According to PBEsol on HSE06 bands + SOC, CsAgTe (P-6m2) (remark: doubtful: differences from other cells or methods may come from unequal k-meshes, smearings or other settings) has a directionally averaged electron mobility at 300 K of 463.5 cm² V⁻¹ s⁻¹, a basal-plane electron mobility at 300 K of 602.0 cm² V⁻¹ s⁻¹, an electron mobility (∥ c, 300 K) of 186.5 cm² V⁻¹ s⁻¹, a p-type carrier mobility at 300 K (orientational average) of 84.03 cm² V⁻¹ s⁻¹, a hole mobility in the ab plane at 300 K of 121.4 cm² V⁻¹ s⁻¹ and a c-axis hole mobility at 300 K of 9.371 cm² V⁻¹ s⁻¹. According to r2SCAN, MgZn3S2Te2 (C2) (remark: without LO-TO splitting) has a maximum zone-center phonon frequency (no LO-TO splitting) of 349 cm^-1. According to GAM, Ba3SrGa4Si4 (P-6m2) has a formation energy per atom of -0.2 eV per atom. According to r2SCAN, Al4N3As (P3m1) (under 3 GPa) has a theoretical density of 3.572 g/cm³, a nearest-neighbor distance averaged over all atoms of 1.944 Å and a mean distance between the arsenic site and the 4 closest atoms of 2.897 Å. At the PBEsol level, KLaIn2I6 (R3) (remark: doubtful) shows a conduction-band effective mass of 7.97 m_0. At the PBEsol level, GaAlNP (R3m) shows a volume per atom of 15 A^3/atom. At the MS-PBEl level, MAX-phase Ta2GaC (-2.4% equibiaxial strain in (0001)) shows a volume per atom of 14 A^3/atom. At the r2SCAN level, Ca2SrWO6 (C2/m) (remark: without LO-TO splitting) shows a maximum zone-center phonon frequency (no LO-TO splitting) of 810 cm^-1. According to DD-RSH-CAM+SOC, Cd4HgTe5 (R3m) has a calculated Eg of 0.9 eV. Experiment gives Cd4HgTe5 (alloy, F-43m) a band gap of 1.05 eV (300 K, optical transmission). At the HSE06 level, infinite-layer SrCuO2 (P4/mmm) (uniaxial strain ∥ [100]: +2.25%) shows a calculated Eg of 0.0 eV. As measured, unstrained SrCuO2 (phase not stated) has an optical gap of 1.8 eV (charge-transfer gap). At the r2SCAN+D3(BJ) level, RaSrO2 (R-3m) shows an εs of 29. According to optB86b-vdW, KInO2 (R3m) has a volume per atom of 15 A^3/atom. According to r2SCAN, Rh2LiSi2 (P4/mbm) (remark: doubtful) has an ab-plane electron-phonon resistivity at 300 K of 24.02 micro-ohm cm, a phonon-induced electrical resistivity in the c direction at 300 K of 24.80 micro-ohm cm and an electron-phonon mass enhancement parameter λ of 0.361. At the r2SCAN level, BaCu2 (P6/mmm) shows a lowest ω_opt(Γ) (< 0 if imaginary) of 97.13 cm^-1. According to WC, AlGa3GeSb2Te (Cm) (remark: doubtful: it includes the strain energy of another functional's geometry) has an alloy formation enthalpy from the I-42m parent compounds Ga4GeSb2Te and Al4GeSb2Te of 2.053 meV atom⁻¹. According to r2SCAN, PtMn (R-3m) (remark: not the ground state; doubtful; without LO-TO splitting) has a maximum zone-center phonon frequency (no LO-TO splitting) of 302 cm^-1. According to PBEsol, BeCdZn2Te4 (P-4m2) has a K0 of 50 GPa. According to r2SCAN, Ta5Rh (P4/mmm) (+2% equibiaxial strain in (001)) has an average DOS within approximately ±0.2 eV of the Fermi level of 0.788 states/eV per atom, a strain energy per atom of 13.27 meV atom⁻¹ and a mean in-plane stress (negative in compression) of 5.796 GPa. According to PBEsol, Sr4Sc4In3Ga (I4mm) has a volume per atom of 30 A^3/atom. At the HSE06 level, HfPbGe2O8 (Cmmm) shows a calculated Eg (direct) of 2.526 eV. At the PBEsol level, CaMg3Sb2N6 (P1) shows a lowest ω_opt(Γ) (< 0 if imaginary) of 133.2 cm^-1, an average electronic part of the relative permittivity of 5.609 and a direction-averaged n(0) of 2.368. At the MACE-MPA-0 (machine-learned potential) level, Na2GeMoN4 (I-4) shows a volume per atom of 15 A^3/atom. At the DD-r2SCANH level, Mg2Cd2SSe3 (P3m1) (-1% equibiaxial strain in (11-20)) shows a calculated Eg (direct) of 2.942 eV. At the PBEsol level, Hf8CN (Fm-3m) (using the Ti8CN cell parameters) shows a lowest ω_opt(Γ) (< 0 if imaginary) of -31.99 cm^-1. According to TPSSh, FeAsS (P21/c) (at 1.5 GPa) has a calculated Eg (direct) of 1.527 eV. Measurements on FeAsS (P21/c) at ambient pressure find a band gap of 0.78 eV. According to PET-OMat-S (machine-learned potential), Ba2ScO3F (P4/nmm) (uniaxial strain ∥ [001]: -0.8%) (remark: without LO-TO splitting) has a maximum zone-center phonon frequency (no LO-TO splitting) of 582 cm^-1. According to PBEsol, V2Co (I4/mcm) has an elastic stiffness coefficient c33 of 401.8 GPa, an elastic stiffness coefficient c44 of 74.15 GPa, a Hill-averaged Poisson ratio of 0.357, a longitudinal wave velocity of the polycrystalline aggregate of 6.624 km/s, a transverse sound velocity vt of the polycrystalline aggregate of 3.127 km/s and a Debye characteristic temperature from elastic data of 455.0 K. According to SevenNet-0+D3(BJ) (machine-learned potential), MgHfSiO5 (C2/c) has a volume per atom of 13 A^3/atom. At the PBEsol level, Pb4Se2STe (Cm) (uniaxial strain ∥ [001]: -1%) shows a volume per atom of 29 A^3/atom. According to DD-r2SCANH, Ba2SrH3O3Br3 (R3) (uniaxial strain ∥ [11-20]: +2%) has a calculated Eg of 7.1 eV. At the PBEsol level, TiNbAlC (P63mc) shows a lowest ω_opt(Γ) (< 0 if imaginary) of 88.15 cm^-1, an ab-plane electron-phonon resistivity at 300 K of 17.39 micro-ohm cm, a phonon-induced electrical resistivity in the c direction at 300 K of 18.93 micro-ohm cm, an electron-phonon mass enhancement parameter λ of 0.203 and an electron mean free path at 300 K of 11.98 nm. As measured, TiNbAlC (P63/mmc) has a resistivity of 78 μΩ cm (300 K). According to HSE06, K4H2ClBr (P2/m) (+3% biaxial strain in the (001) plane) has a volume per atom of 30 A^3/atom.